PBEsol predicts that C5 Ta2 Ti2 V1 (R-3m, rhombohedral) has a bulk modulus of 305 GPa.
rev-vdW-DF2 gives Ge2 Sc2 Te5 (P-3m1, trigonal) (+2% biaxial (0001) strain at constant perpendicular cell length) a mean nearest-neighbor separation of 2.941 Å, a smallest first-neighbour distance of germanium of 2.992 Å and a distance from Ge to its farthest first-shell neighbor of 3.024 Å.
HSEsol predicts that a sheet of Cl2 Ni1 O2 Sn1 (uniaxial Δa/a0 = -0.75%, with a the shortest lattice vector) has a calculated band-gap energy of 1.70 eV.
LDA gives In2 Sr1 (P6/mmm, hexagonal) (remark: doubtful: it relaxed to a cell whose proportions differ from the given one's by over 8%) a volume per atom of 27.9 A^3/atom.
HSE06 predicts that Mn2Te3 (R-3) has a maximum site-projected spin moment of 3.865 Bohr magnetons.
r2SCAN predicts that ordered Ba0.5Ca0.5TiO3 (I-42m, tetragonal) has a volume per atom of 12.0 A^3/atom.
LDA+U predicts that Cd1 Cr1 F4 (I4/mcm, tetragonal) ([110]–[001] shear strain: +3%) has a net magnetization of 0.67 μ_B/atom.
PBEsol predicts that BaZnCO3F2 (P63/m) (+3% biaxial strain in the (10-10) plane) has a calculated minimum vertical band gap of 4.902 eV.
LDA predicts that In1 N7 Sc6 (Immm, orthorhombic) (pressurized to 9 GPa) has a lattice constant a of 3.124 Å, a unit-cell edge length b of 4.407 Å, a cell length c of 21.78 Å, a mass density of 5.345 g/cc, a mean nearest-neighbor separation of 2.179 Å and a smallest first-neighbour distance of nitrogen of 2.152 Å.
PBE predicts that Mg2Zn2S3Se (Amm2) (-1% biaxial strain in the (100) plane) has a conduction-band effective mass of 0.20 m_0.
rev-vdW-DF2 predicts that LuCl3 (P63/m) (remark: doubtful: it includes the strain energy of another functional's geometry) has a formation energy from the elements of -2.42 eV atom⁻¹. As measured, LuCl3 (C2/m) has a formation enthalpy of -226 kcal/mol (298 K, critical evaluation of experiments).
PBEsol gives Ag1 Al1 S1 Se1 (Cc, monoclinic) a volume per atom of 22.3 A^3/atom.
PBEsol predicts that ordered In0.5Al0.5N (Pmc21, orthorhombic) has a mass density of 5.543 g/cc, a mean nearest-neighbor separation of 1.957 Å, a lattice constant a of 3.293 Å, a unit-cell edge length b of 5.754 Å, a cell length c of 5.371 Å and an average nearest-neighbor distance at the 4-coordinate N site of 2.028 Å.
r2SCAN predicts that As2 Ga1 In2 Sb1 (P-3m1, trigonal) (-2.4% biaxial (0001) strain at constant perpendicular cell length) has a density of states within about 0.2 eV of the Fermi energy of 0.407 states/eV per atom and an average in-plane normal stress (+ tensile, − compressive) of -4.086 GPa.
TASK gives antiperovskite Y3InC a calculated band-gap energy of 0.00 eV.
PET-OMat-S (machine-learned potential) gives Al1 N3 Sc1 Y1 (P3m1, trigonal) a formation energy from the elements of -1.52 eV atom⁻¹.
PBE predicts that Ba1 Cd1 O1 Se1 (Pm, monoclinic) (cell parameters taken from BaHgOSe) has a conduction-band effective mass of 0.26 m_0.
PBEsol gives ordered Ba0.5Sr0.5HfO3 (P4/mmm, tetragonal) a calculated minimum vertical band gap of 3.763 eV.
PBE gives Si3C2Ge (Cmc21) a volume per atom of 13.5 A^3/atom.
PBE gives As1 Ga1 In1 N1 (R3m, rhombohedral) (-1.2% (0001) biaxial strain) a volume per atom of 19.5 A^3/atom.
HSE06@PBE gives ordered Na0.5Li1.5CO3 (C2/m, monoclinic) a calculated band-gap energy of 5.76 eV.
PET-OMat-S (machine-learned potential) predicts that C2 Si1 Ti1 (P63mc, hexagonal) (uniaxial strain ε = +1.5% along [0001]) has a strain energy per atom of 2.633 meV atom⁻¹ and an applied uniaxial stress (σ > 0 for tension) of 4.629 GPa.
PBE gives Nb2Mo2CN3 (P2/m) (-1% uniaxial strain along [010]) a calculated band-gap energy of 0.00 eV.
PBE+U gives F1 O3 S1 V1 (P21/c, monoclinic) a calculated Eg sampled on the k-grid (possibly larger than the full-zone gap, set to 0 when less than 0.1 eV) of 1.75 eV.
PBE predicts that Ag1 Cl2 Cu1 (P3m1, trigonal) (+3.6% (0001) biaxial strain) has a softest optical mode frequency at q = 0 (negative if unstable) of 17.69 cm⁻¹.
SevenNet-0 (machine-learned potential) predicts that Co6 Ta1 Ti1 (P4/mmm, tetragonal) (uniaxial strain ε = +3% along [100]) has a volume per atom of 11.9 A^3/atom.
HSE06@PBE gives Mg1 O1 (P42/mnm, tetragonal) a calculated minimum vertical band gap of 5.067 eV. When Mg1 O1 (Fm-3m) is measured, the band gap is 7.8 eV.
HSEsol gives TiSO5 (Pnma) (+1.6% biaxial strain in the (100) plane) a calculated minimum vertical band gap of 3.582 eV.
LDA (VWN) gives Mn6AlSnC2 (P4/mmm) a density of states within about 0.2 eV of the Fermi energy of 0.774 states/eV per atom, a spin polarisation near the Fermi level of -39.46 % and a maximum site-projected spin moment of 1.089 Bohr magnetons.
PBEsol predicts that IrNi5Cu2Al8 (Cmmm) (+2% biaxial strain in the (001) plane) has a distance from Cu to its farthest first-shell neighbor of 2.568 Å and an εzz (z normal to the (001) plane) of -1.439 %.
rev-vdW-DF2 predicts that NbWSe2Te2 (P3m1) has a density of states within about 0.2 eV of the Fermi energy of 0.570 states/eV per atom.
HSE06 gives cubic PbZrO3 (Pm-3m) (started as Pm-3m) a calculated minimum vertical band gap of 3.486 eV.